{"formula": "BeZn₂S₃", "sg": "P3m1", "xc": "HSE06@PBE", "calculated min. direct gap [eV]": 4.011}
{"formula": "orthorhombic lithium thiogallate", "case": "(0 1 0) surface, thickness t = 3.9 Å", "experiment": "bulk LiGaS2 (orthorhombic Pna21): band gap 4.15 eV (single crystal, optical absorption)", "xc": "PBE0@PBE", "calculated min. direct gap [eV]": 5.072}
{"formula": "rutile tin dioxide", "case": "(1 0 0) surface, thickness t = 4.8 Å", "experiment": "bulk SnO2 (P42/mnm): band gap 3.5 eV (approximate)", "xc": "PBE+D3(BJ)", "calculated min. direct gap [eV]": 1.874}
{"formula": "Bi₂Sb₂SeTe₅", "sg": "Pm", "xc": "PBE+D3(BJ)", "calculated min. direct gap [eV]": 0.167}
{"formula": "LiP₅", "sg": "Pna2₁", "case": "(1 0 0) surface, thickness t = 5.2 Å", "xc": "LDA", "calculated min. direct gap [eV]": 0.694}
{"formula": "MoSSe", "sg": "P3m1", "case": "2D form, 1 layer thick", "xc": "r2SCAN+D3(BJ)", "calculated min. direct gap [eV]": 1.692}
{"formula": "Ga₂Al₂SiO₈", "sg": "C2/m", "xc": "PBE0", "calculated min. direct gap [eV]": 6.272}
{"formula": "rock-salt magnesium oxide", "experiment": "band gap 7.7 eV (approximate)", "xc": "HSEsol", "calculated min. direct gap [eV]": 6.421}
{"formula": "BaZnF₄ (barium zinc fluoride)", "sg": "Cmc2₁", "xc": "PBEsol", "calculated min. direct gap [eV]": 4.689}
{"formula": "quartz (silica)", "sg": "P3₂21", "case": "(0001) surface, thickness t = 7.3 Å", "experiment": "bulk SiO2 (P42/mnm): optical gap 8.75 eV (single crystal, 290 K, optical absorption threshold)", "xc": "r2SCAN", "calculated min. direct gap [eV]": 4.350}
{"formula": "Ge₅SiAsP₅", "sg": "Cm", "xc": "LDA", "calculated min. direct gap [eV]": 0.379}
{"formula": "ThGeO₄ (thorium germanate)", "sg": "I4₁/amd", "case": "(1 1 0) surface, thickness t = 12.8 Å", "xc": "HSE06+D3(BJ)", "calculated min. direct gap [eV]": 5.223}
{"formula": "SiGe", "sg": "Pmma", "case": "(1 0 0) surface, film thickness: 11.9 Å, termination: H", "xc": "PBE", "calculated min. direct gap [eV]": 1.069}
{"formula": "Hg2AsI", "sg": "R3m", "case": "(11-20) surface, 9.0 Å film", "xc": "LDA", "calculated min. direct gap [eV]": 1.313}
{"formula": "MgHf₂O₅", "sg": "Cmcm", "case": "(0 0 1) surface, thickness t = 15.7 Å", "xc": "PBE0@PBE", "calculated min. direct gap [eV]": 6.194}
{"formula": "RbLaCl₄", "sg": "R-3m", "xc": "PBE0@PBE", "remark": "doubtful", "calculated min. direct gap [eV]": 8.417}